| Formula | Symmetry | System | Method | Remark | Result | measured |
|---|---|---|---|---|---|---|
| Ni3PdPt4Si8 | Pm | (001) biaxial strain, ε∥ = -2.4%, ε⊥ = 0 | MACE-MPA-0 (machine-learned potential) | - | energy relative to the unstrained cell 20.34 meV/atom; mean in-plane stress, positive in tension -10.41 GPa | - |
| InAu2Lu | Fm-3m | - | PBE | - | volume 20.8 Å³/atom | volume = 19.84 Å³/atom (diffraction) |
| Ti2NbSi6 | C222 | +1.5% strain applied along the [010] axis | PBE | - | volume 14.5 Å³/atom | - |
| Sn4Ni3Ir | R3m | - | PBE | - | volume 17.5 Å³/atom | - |
| MoTiSe4 | Pmma | P = 1 GPa | PBE+D3(BJ) | - | longest distance from Ti to its first shell of neighbours 2.580 Å; change in volume -1.899 % | - |
| Ga2CdSiO6 | P-6m2 | - | SevenNet-l3i5 (machine-learned potential) | - | volume 12.4 Å³/atom | - |
| A-site-ordered perovskite Co2LaBaO6 | P4/mmm | - | PBE | - | lattice constant a 3.917 Å; lattice constant c 7.655 Å; density 6.928 g/cm³; mean distance to the nearest neighbour 2.091 Å; shortest distance from Ba to its first shell of neighbours 2.770 Å; longest distance from Ba to its first shell of neighbours 2.844 Å | a = 3.9, c = 7.716 Å (X-ray powder diffraction) |
| HfSnSi2O8 | Imm2 | (001) biaxial strain, ε = +1.6% | PET-OMAD-S (machine-learned potential) | - | volume 10.3 Å³/atom | - |
| corundum-type Ti2O3 | R-3c | (0001) biaxial strain, ε = +1% | PBEsol | - | volume 10.3 Å³/atom | unstrained Ti2O3 (R-3c): volume = 10.44 Å³/atom (diffraction) |
| In2O2ClBr | Pmm2 | - | PBE+D3(BJ) | without LO-TO splitting | highest zone-center phonon frequency 604 cm-1 | - |
| VHfSi8C10 | Cm | - | PBE | - | calculated band gap 0.00 eV | - |
| WSSe | P-6m2 | (0001) biaxial strain, ε = +0.8% | GFN1-xTB (tight binding) | - | energy relative to the unstrained cell 1.582 meV/atom; mean in-plane stress, positive in tension 1.725 GPa | - |